Computed values

BaTiV2O8 (space group P-3m1) by HSE06 hybrid DFT -> computed electronic band gap 3.76 eV
MgBeS2 (space group I-42d) by HSE06 hybrid DFT -> computed electronic band gap 4.16 eV
Mg7CoMo16O32 (space group I-42m) by r²SCAN+U -> computed electronic band gap 2.92 eV
Zr2PdSb3 (space group P-4m2) by DFT-LDA -> computed electronic band gap 0.00 eV
Sc5SbSe5 (space group C2/m) by r²SCAN+rVV10 -> computed electronic band gap 0.00 eV
Bi4As2S3 (space group P-3m1) by HSE06 hybrid DFT (remark: without spin-orbit coupling) -> computed electronic band gap 0.89 eV
CsSmCdSe3 (space group Cmcm) by HSE06 hybrid DFT (remark: 4f levels left out) -> computed electronic band gap 3.04 eV [measured: band gap = 2.47 eV (single crystal, (010) face)]
Cd2ZnSe3 (space group Imm2) by an optimally tuned hybrid with spin-orbit coupling -> computed electronic band gap 2.09 eV [measured: Cd2ZnSe3 (alloy, P63mc): band gap = 1.99 eV (295 K, photoluminescence)]